Computed values

* LiAlSe2 [Pna21, orthorhombic]: r²SCAN volume 23.3 Å³/atom
* AgSn3P4 [Pm-3m, cubic]: r²SCAN volume 20.3 Å³/atom
* ScSe [P-6m2]: r²SCAN volume 20.7 Å³/atom; vs experiment: ScSe (Fm-3m): volume = 20.09 Å³/atom (diffraction)
* LuZn3N3 [P63/mmc, hexagonal]: HSE06 volume 12.1 Å³/atom
* NbO2F [P4/mmm, tetragonal]: r2SCAN+rVV10 volume 15.1 Å³/atom
* KNaBe2F6 [P1, triclinic]: r2SCAN+rVV10 volume 13.5 Å³/atom
* NaGaGe [P4/nmm, tetragonal]: r²SCAN volume 21.4 Å³/atom
* alpha-Bi2O3 [P21/c]: r2SCAN+rVV10 volume 16.3 Å³/atom; vs experiment: volume = 16.51 Å³/atom (diffraction)